Calculated properties

Crystal	Space group	System	Functional	Result	measured
Mg2Co3Ni	P63/mmc	-	r2SCAN	density 6.01 g/cm³; energy above competing phases 47 meV/atom; cohesive energy 3.72 eV/atom; states at Fermi level 0.62 per eV per atom	-
rhombohedral iron cobalt germanide (Fe3CoGe4)	R3	-	r2SCAN	largest atomic moment 2.11 μB; magnetisation 0.00 T; size of the spin polarisation at Fermi level 0.0 %; lead of parallel spins over the best other order -6 meV per magnetic atom	-
Cs2NiI4	I4/mmm	-	r2SCAN+U	largest atomic moment 1.53 μB; magnetisation 0.00 T; lead of parallel spins over the best other order -118 meV per magnetic atom	-
orthorhombic thallium copper sulfide (TlCuS)	Pnma	-	r2SCAN+rVV10	bulk modulus 54 GPa	-
orthorhombic BaLaPS	Pnma	-	HSE06	theoretical band gap 1.5 eV	-
calomel (ClHg)	-	-	a fit to the RPA's screening (on r2SCAN's bands)	inverse range of the screening 1.24 Å⁻¹	-
A-site-ordered perovskite CaCr4Cu3O12	-	-	r2SCAN	formation energy -1.9 eV per atom	-
tetragonal La2O5Se2Ti2	I4/mmm	-	HSE06	theoretical least direct gap 1.28 eV; density 5.46 g/cm³	-
CuF3	R-3c	compare: mixture	PBE	volume in PBE 12.24 Å³ per atom; formation energy in PBE -1.351 eV per atom; largest moment on an atom in PBE 0.85 μB	-
hexagonal Mo3Ni3P2Si	P-62m	-	r2SCAN	volume 12 Å³ per atom	-
orthorhombic BiCdIO2	Cmcm	-	HSE06	volume 21 Å³ per atom	-
orthorhombic BeO3Si	Aem2	-	G0W0 with the Bethe-Salpeter equation (from r2SCAN)	energy of the lowest direct exciton by G0W0 and the Bethe-Salpeter equation 8.55 eV; theoretical binding energy of the exciton that the optical gap counts 0.98 eV	-
tetragonal Li2N2Si	I-42d	-	r2SCAN	shear modulus 93.6 GPa; Young's modulus 221 GPa	-
hexagonal cesium mercury phosphide (CsHgP)	P63/mmc	-	HSE06	theoretical band gap 0.0 eV	-
trigonal BaHg2Bi2 intermetallic	P-3m1	-	r2SCAN	volume 35 Å³ per atom	-
rhombohedral lithium magnesium arsenide (LiMgAs)	R-3m	-	HSE06	theoretical band gap 1.9 eV	-
rocksalt AgBr	-	-	HSE06	theoretical least direct gap 3.86 eV	AgBr (phase not stated): smallest direct gap 4.44 eV (4.2 K, exciton peak plus binding energy, optical absorption)
rhombohedral BrFeGeO3	R-3	-	r2SCAN+rVV10	density 3.74 g/cm³; energy above competing phases 102 meV/atom; cohesive energy 4.65 eV/atom	-
monoclinic ordered Rb0.5Li0.5F	C2/c	-	an optimally tuned hybrid (PBE-based)	tuned share of exact exchange at short range 47.0 %; spread of the Wannier function that it's tuned on 0.74 Å²	-
rhombohedral scandium tantalum beryllium carbide (Sc2Ta6Be2C9)	R-3m	-	r2SCAN	density 10.63 g/cm³; energy above competing phases 40 meV/atom; cohesive energy 7.63 eV/atom; states at Fermi level 0.18 per eV per atom	-
EuNiIr	Imma	-	the Hubbard-I limit (on PBEsol, with multiplets scaled to measurement)	f ion's valence in the Hubbard-I limit 3; energy to bring an electron from the filled bands into the f shell, in the Hubbard-I limit 0.2 eV	-
BaBiO2I	P4/mmm	-	r2SCAN+rVV10	density 6.98 g/cm³; energy above competing phases 123 meV/atom; cohesive energy 4.33 eV/atom	-
monoclinic O31V12	Pm	-	r2SCAN+U	density 3.30 g/cm³; energy above competing phases 34 meV/atom	-
cubic C2HfN4	Pn-3m	-	PBE	formation energy -0.4 eV per atom	-